Compound, Space group, Case, Functional, Result, measured
ScI₃, "R-3, #148", (0001)-plane biaxial strain: -3%, r2SCAN+D3(BJ), volume per atom 36.4 Å3/atom, -
Ta₅Rh, "P4/mmm, #123", (001)-plane biaxial strain: -2%, HSE06, theoretical bandgap energy 0.00 eV, -
orthorhombic tridymite (SiO2), C2221, -1% biaxial strain in the (001) plane, Tersoff (force field), volume per atom 15.5 Å3/atom, unstrained SiO2 (C2221): volume = 15.08 Å³/atom (diffraction)
Rb₂TeF₄Br₂, "I4/mmm, #139", -, vdW-DF3-opt2, "elastic stiffness coefficient c13 12.56 GPa; elastic stiffness coefficient c33 37.13 GPa; elastic stiffness coefficient c44 1.28 GPa; Poisson's ratio νH in the Hill approximation 0.404; isotropic aggregate VP 2.439 km s⁻¹; speed of sound (shear waves, polycrystal) 0.977 km s⁻¹", -